Calculated properties

Calculations on orthorhombic As1 In4 P3 (Pmm2) with r2SCAN yield an atomic volume of 26.4 Å3/atom.

With PBE+U, we obtain for rutile WO2 an atomic volume of 11.3 Å3/atom. Measurements on WO2 (P21/c) find a volume of 11.09 Å³/atom (diffraction).

Calculations on Ru3Pt (Pmm2) with PBEsol yield an atomic volume of 13.7 Å3/atom.

Calculations on orthorhombic N3 Nb1 Ta2 (Imm2) with PBEsol yield an atomic volume of 11.2 Å3/atom.

With GFN1-xTB (tight binding), we obtain for SnSi5 (P3m1) an atomic volume of 23.4 Å3/atom.

With SevenNet-l3i5 (machine-learned potential), we obtain for tetragonal Ga2 Pd2 Sm1 (I4/mmm) (+2% biaxial strain in the (110) plane) (remark: doubtful: it relaxed to a cell whose proportions differ from the given one's by over 8%) an atomic volume of 19.5 Å3/atom. Measurements on unstrained Ga2 Pd2 Sm1 (I4/mmm) find a volume of 18.52 Å³/atom (298 K, diffraction).

With GFN1-xTB (tight binding), we obtain for Ga4PAs3 (R3m) an atomic volume of 23.6 Å3/atom.

Calculations on monoclinic Pt2 S7 Se1 Sn2 (Cm) with PBE yield an atomic volume of 23.4 Å3/atom.

With PET-OMat-S (machine-learned potential), we obtain for hexagonal Co1 Cu1 (P63/mmc) an atomic volume of 11.3 Å3/atom.

With PBEsol, we obtain for tetragonal K2 Nb1 O6 Sb1 (P4/mmm) (at 15 GPa) an atomic volume of 11.7 Å3/atom.

With SevenNet-l3i5 (machine-learned potential), we obtain for orthorhombic Al1 Fe3 Ni3 Sb1 (Amm2) (-1.5% biaxial strain in the (001) plane) an atomic volume of 12.4 Å3/atom.

Calculations on orthorhombic Al1 In1 O4 Zn1 (Imma) with PBEsol yield an atomic volume of 11.1 Å3/atom.

With GFN1-xTB (tight binding), we obtain for orthorhombic Al1 As3 Ga2 (Imm2) (+2% biaxial strain in the (001) plane) an atomic volume of 23.6 Å3/atom.

With r2SCAN, we obtain for Pb5S2Se3 (C2/m) an atomic volume of 28.3 Å3/atom.

With LDA, we obtain for rhombohedral Al1 Ga1 P2 (R3m) (-2.4% biaxial strain in the (0001) plane) an atomic volume of 19.2 Å3/atom.

With GFN1-xTB (tight binding), we obtain for tetragonal Ge1 Si2 Sn1 (P-4m2) (-1% biaxial strain in the (001) plane) an atomic volume of 24.7 Å3/atom.

Calculations on orthorhombic TaNi3 (-3.6% uniaxial strain along [010]) with EAM (force field) yield an atomic volume of 11.8 Å3/atom. Measurements on unstrained TaNi3 (Pmmn) find a volume of 12.22 Å³/atom (diffraction).

Calculations on rhombohedral Co1 O2 Zn1 (R-3m) (started as C2/m) with PBE yield an atomic volume of 9.9 Å3/atom.

With PBE, we obtain for hexagonal Ag2 In1 (P63/mmc) an atomic volume of 19.7 Å3/atom.

With rev-vdW-DF2, we obtain for rhombohedral C6 Ge1 Si7 (R3m) an atomic volume of 12.1 Å3/atom.

Calculations on rhombohedral Ga1 Ge2 V1 (R3m) with LDA yield an atomic volume of 16.1 Å3/atom.

Calculations on tetragonal Ba2 O6 Ru1 Ti1 (P4/mmm) with PBEsol yield an atomic volume of 12.5 Å3/atom.

With PET-OMAD-S+D3(BJ) (machine-learned potential), we obtain for monoclinic S1 Se3 W2 (Cm) an atomic volume of 18.3 Å3/atom.

Calculations on cubic Ni1 S1 (Fm-3m) (-1% biaxial strain in the (001) plane) with PBEsol yield an atomic volume of 12.4 Å3/atom. Experimentally, unstrained Ni1 S1 (R3m) has a volume of 14.02 Å³/atom (diffraction).